Computed values

With r2SCAN, we obtain for tetragonal Al$_{3}$Ni$_{4}$MgCa$_{2}$ (space group P$\bar{4}$m2) a DOS within ~0.2 eV of E$_{F}$ of 0.551 states/eV per atom.
Calculations on CoNiF5 (space group C2/c) with PBE+U yield a maximum spin magnetic moment on a single atom of 3.230 μB.
With PBEsol+DMFT, we obtain for trigonal MnP$_{2}$Se$_{2}$ (space group P$\bar{3}$m1) a computed bandgap of 0.00 eV.
Calculations on rhombohedral RhCoF$_{6}$ (space group R$\bar{3}$) with r2SCAN yield an E$_{f}$ of -1.99 eV/atom.
Calculations on cubic IrReMoGe (space group F$\bar{4}$3m) with LDA (remark: without LO-TO splitting) yield a highest Γ-point phonon frequency of 217 cm^-1.
With PBEsol, we obtain for tetragonal Co$_{3}$Ti$_{5}$ (space group P4/mmm) (at 9 GPa) a net magnetization of 0.04 Bohr magnetons per atom.
With LDA, we obtain for orthorhombic MnFe$_{7}$ (space group Pmmm) (remark: doubtful: it includes the strain energy of another functional's geometry) an E$_{f}$ of 0.22 eV/atom.
Calculations on CuPN2 (space group I-42d) (-2.4% uniaxial strain along [001]) with HSE06 yield a computed minimum direct band gap of 3.757 eV, a median optical transition energy E$_{med}$ of 10.17 eV, an energy relative to the unstrained structure of 3.611 meV/atom and a uniaxial normal stress (compression negative) of -4.785 GPa.
Calculations on RbCoC4O4 (space group I-4) with PBEsol yield an E$_{f}$ of -0.84 eV/atom.
Calculations on orthorhombic Se (space group C222$_{1}$) (-3% axial strain along [010] at fixed cross-section) with GW (G₀W₀@r²SCAN) yield a computed minimum direct band gap of 2.015 eV. Experimentally, unstrained Se (P3221) has a smallest direct gap of 1.95 eV (at an unstated temperature).
Calculations on tetragonal Pt$_{4}$Rh$_{3}$Mo (space group I4/mmm) with PET-OMat-S (machine-learned potential) yield an E$_{f}$ of -0.16 eV/atom.
Calculations on cubic AgFr$_{2}$Cl$_{6}$ (space group Fm$\bar{3}$m) (at 4.5 GPa) with MGGAC yield a DOS within ~0.2 eV of E$_{F}$ of 0.371 states/eV per atom.
With HSE06, we obtain for monoclinic Au$_{2}$NaCs$_{3}$Sb$_{2}$ (space group Pm) (remark: doubtful) a harmonic mean of the directional hole effective masses of 1.428 m0.
Calculations on monoclinic Sr$_{6}$As$_{3}$P (space group Cm) with PET-OMAD-S (machine-learned potential) yield an E$_{f}$ of -1.10 eV/atom.
With r²SCANh, we obtain for anti-La2O3-type Mg$_{3}$N$_{2}$ (+3% (11$\bar{2}$0) biaxial strain, out-of-plane dimension fixed) a computed minimum direct band gap of 2.571 eV. In the lab, unstrained Mg3N2 (anti-bixbyite, Ia-3) shows a band gap of 2.8 eV.
Calculations on RuNi2Pt2Pd (space group I4mm) with r2SCAN yield a net magnetization of 0.34 Bohr magnetons per atom.
Calculations on Cs2SnF6 (space group Fm-3m) with LDA (remark: doubtful: it includes the strain energy of another functional's geometry) yield an E$_{f}$ of -2.94 eV/atom.
With PBEsol, we obtain for orthorhombic Mo$_{2}$VRuN$_{2}$ (space group Amm2) a lowest optical phonon frequency at Γ (imaginary shown as negative) of -96.95 cm^-1.
Calculations on orthorhombic LiCN (space group Pnma) with PBEsol yield a polycrystalline shear modulus in the Voigt-Reuss-Hill approximation of 3.91 GPa, a polycrystalline Young's modulus (Hill) of 10.10 GPa, an aggregate shear-wave velocity V$_{S}$ of 1.930 km s⁻¹ and a Debye temperature (elastic) of 247.5 K.
With WC, we obtain for tetragonal Mg$_{2}$GeTe$_{4}$ (space group I$\bar{4}$2m) (in the unit cell of Mg$_{2}$SiTe$_{4}$) a VRH Poisson's ratio of 0.374, a longitudinal wave velocity of the polycrystalline aggregate of 2.696 km s⁻¹, an aggregate shear-wave velocity V$_{S}$ of 1.209 km s⁻¹ and a Debye temperature (elastic) of 126.5 K.
Calculations on hexagonal Al$_{2}$MgB$_{6}$ (space group P6/mmm) with PBEsol yield a bulk modulus K of 182 GPa.
With r2SCAN, we obtain for tetragonal Fe$_{5}$ZrSc$_{4}$ (space group P4/mmm) a DOS within ~0.2 eV of E$_{F}$ of 1.251 states/eV per atom, a spin polarization P close to the Fermi level of -64.42 % and a maximum spin magnetic moment on a single atom of 2.533 μB.
Calculations on Cu (space group Fm-3m) (+3% uniaxial strain along [001], other dimensions held) with GFN1-xTB (tight binding) yield an energy relative to the unstrained structure of 3.592 meV/atom and a uniaxial normal stress (compression negative) of 2.498 GPa.
Calculations on rhombohedral Al$_{2}$Cd$_{3}$S$_{5}$Se (space group R3) with r²SCANh yield a computed minimum direct band gap of 3.063 eV.
Calculations on tetragonal In$_{2}$Pt$_{5}$Sc (space group I4/mmm) (+1.5% (001) biaxial strain, out-of-plane dimension fixed) with PET-OMAD-S (machine-learned potential) yield an energy relative to the unstrained structure of 8.328 meV/atom and an average in-plane normal stress (+ tensile, − compressive) of 5.247 GPa.
Calculations on monoclinic C$_{18}$H$_{14}$N$_{2}$O$_{2}$Te$_{2}$ (space group P2$_{1}$/c) with LDA yield an average electron effective mass of 3.99 m0.
Calculations on tetragonal MoCrTa$_{2}$ (space group P4/mmm) with PBEsol (remark: without LO-TO splitting) yield a highest Γ-point phonon frequency of 256 cm^-1.
Calculations on HfZr2Ag (space group P4/mmm) with OFR2 yield an E$_{f}$ of -0.08 eV/atom.
With PET-OMAD-S+D3(BJ) (machine-learned potential), we obtain for monoclinic C$_{6}$H$_{4}$BCl$_{3}$N$_{2}$Se (space group C2/m) (at 6 GPa) (remark: without LO-TO splitting) a highest Γ-point phonon frequency of 3216 cm^-1.
With rev-vdW-DF2, we obtain for monoclinic PtHf$_{2}$Se$_{3}$Te$_{3}$ (space group Cm) (under uniaxial strain of -0.8% in the [100] direction) an energy relative to the unstrained structure of 0.191 meV/atom and a uniaxial normal stress (compression negative) of -0.251 GPa.
Calculations on monoclinic NbTe$_{2}$ (space group C2/m) (biaxial ε$_{∥}$ = +3%, (010) plane) with MS-B86bl yield a computed bandgap of 0.00 eV. In the lab, unstrained NbTe2 (C2/m) shows a band gap of 0 eV (a metal, no gap).
Calculations on Fe3In4 (space group C2/m) with PBEsol yield a net magnetization of 0.00 Bohr magnetons per atom.